| Formula | Symmetry | System | experimental value | Functional | Calculated bandgap [eV] |
|---|---|---|---|---|---|
| alpha-GeTe | R3m | - | band gap = 0.6 eV (distorted rock salt) | AM05 | 0.53 |
| B2 ruthenium monoaluminide | - | (110) facet, film thickness 10.5 Å | bulk RuAl (Pm-3m): band gap = 0 eV (metallic, no gap) | DFT (PBE) | 0.00 |
| hcp elemental magnesium | P6$_{3}$/mmc, #194 | (0001) facet, film thickness 20.6 Å | bulk Mg (P63/mmc): band gap = 0 eV (a metal, no gap) | PBE+D3(BJ) | 0.00 |
| zabuyelite (dilithium carbonate) | - | - | optical gap = 7.5 eV (roughly, between 7.1 and 7.6 eV by the onset's assumed shape, at 295 K, by reflection electron energy loss spectroscopy) | PBE0@PBE | 8.02 |
| Hf2SiGeO8 | Fmm2 | - | - | HSE06@PBE | 5.97 |
| SnGeSb$_{4}$Se$_{8}$ | - | atomically thin sheet | - | hybrid DFT (HSE06) | 0.69 |
| Al2TeSe | R3m | sheet, 1 layer | - | PBE+D3(BJ) | 1.56 |
| α-beryllium monoxide | - | (10$\bar{1}$0) facet, film thickness 18.7 Å | bulk BeO (P63mc): band gap = 10.6 eV | DFT (PBEsol) | 5.78 |